First-principles data

cubic LiTl (Fd$\bar{3}$m, cubic) / PBEsol / volume 21.2 Å³/atom; vs observed: LiTl (Pm-3m): volume 20.07 Å³/atom (diffraction)
MgZnO2 (R3m), +2.4% biaxial strain in the (0001) plane / PBEsol / energy relative to the unstrained cell 10.16 meV/atom / mean in-plane stress, positive in tension 5.787 GPa
trigonal LaScO$_{3}$ (P3m1, trigonal) / WC / hole mass (harmonic mean over directions) 1.996 m_e
orthorhombic ordered W$_{0.5}$Mo$_{0.5}$ (Imma, orthorhombic), -2.4% uniaxial strain along [010] / WC / density of states within about 0.2 eV of the Fermi level 0.520 states/eV per atom
trigonal Sn$_{2}$Si$_{4}$C$_{5}$Ge (P3m1, trigonal) / rev-vdW-DF2 / volume 13.9 Å³/atom
TaNb2CN2 (P-6m2) / PBE / density of states within about 0.2 eV of the Fermi level 0.401 states/eV per atom
double perovskite Sr$_{2}$ZnWO$_{6}$ (P2$_{1}$/c, monoclinic), -0.75% uniaxial strain along [010] / PBEsol (remark: doubtful) / mean electron effective mass 1.88 m_e
HfSiO4 (P-6m2), +2% biaxial strain in the (10-10) plane / r2SCAN / lowest optical phonon at the zone centre (negative if imaginary) 26.95 cm⁻¹ / mean electronic relative permittivity 2.164 / long-wavelength refractive index (mean over directions) 1.471; vs observed: unstrained HfSiO4 (phase not stated): electronic permittivity 3.8
Sr3RuCoO7 (I4mm) / PBE+U / largest spin moment on one atom 2.870 μB
cubic Sr$_{2}$PbZrO$_{6}$ (Fm$\bar{3}$m, cubic) / SCAN / hole mass (harmonic mean over directions) 1.297 m_e
ZrHfMo4N6 (P-3m1), -3% uniaxial strain along [0001] / PBEsol / density of states within about 0.4 eV of the Fermi level 0.350 states/eV per atom / energy relative to the unstrained cell 19.53 meV/atom / uniaxial stress, positive in tension -19.46 GPa
orthorhombic perovskite BaTiO$_{3}$ / GW (G₀W₀@PBE) / calculated smallest direct gap 4.045 eV; vs observed: BaTiO3 (P4mm): smallest direct gap 3.05 eV (298 K, optical absorption)
rhombohedral La$_{2}$Au$_{4}$CdGe (R$\bar{3}$m, rhombohedral), +2.4% biaxial strain in the (10-10) plane, other dimensions held / PET-OMat-S (machine-learned potential) / energy relative to the unstrained cell 11.85 meV/atom / mean in-plane stress, positive in tension 3.184 GPa
rhombohedral Er$_{2}$Ta$_{3}$Mn$_{2}$Co$_{12}$ (R$\bar{3}$m, rhombohedral) / PBE / volume 14.0 Å³/atom
AsI3 (R-3), -0.8% uniaxial strain along [1-100] / rev-vdW-DF2 / mean electron effective mass 0.45 m_e
ReVS4, 2D slab / r2SCAN / ionization energy 5.78 eV